DFT-PBEsol gives BaI2O6 [C2/c, No. 15] an average volume per atom of 17.8 A^3/atom. DFT-HSE06 gives Mg2Ni3O8 [C2/m] an average volume per atom of 9.6 A^3/atom. MACE-MPA-0 (machine-learned potential) predicts that NbNi2Al [P4/mmm, No. 123] has an average volume per atom of 13.1 A^3/atom. DFT-r2SCAN predicts that BeZn2STe2 [P63mc, No. 186] has an average volume per atom of 23.5 A^3/atom. DFT-r2SCAN gives MgRu2Al3 [P4/mmm, No. 123] an average volume per atom of 14.7 A^3/atom. DFT-PBEsol gives CaScPt2Ga2 [P-3m1, No. 164] an average volume per atom of 18.8 A^3/atom. rVV10 predicts that GeBiGaTe4 [C2/m, No. 12] has an average volume per atom of 31.5 A^3/atom. DFT-PBEsol gives Bi3AsSe2 [C2/c, No. 15] an average volume per atom of 26.9 A^3/atom. DFT-r2SCAN gives ordered Sn0.5Si0.5O2 [Cmmm, No. 65] an average volume per atom of 9.9 A^3/atom. SevenNet-l3i5 (machine-learned potential) predicts that SnGeSc4Te8 [C222] has an average volume per atom of 30.6 A^3/atom. PET-OMat-S (machine-learned potential) predicts that Ti2N2Se [C2/m] has an average volume per atom of 13.1 A^3/atom. DFT-PBEsol predicts that CsO3Cl [R3m] has an average volume per atom of 19.3 A^3/atom. Experiment gives CsO3Cl (R3m) a volume of 19.67 Å³/atom (298 K, diffraction).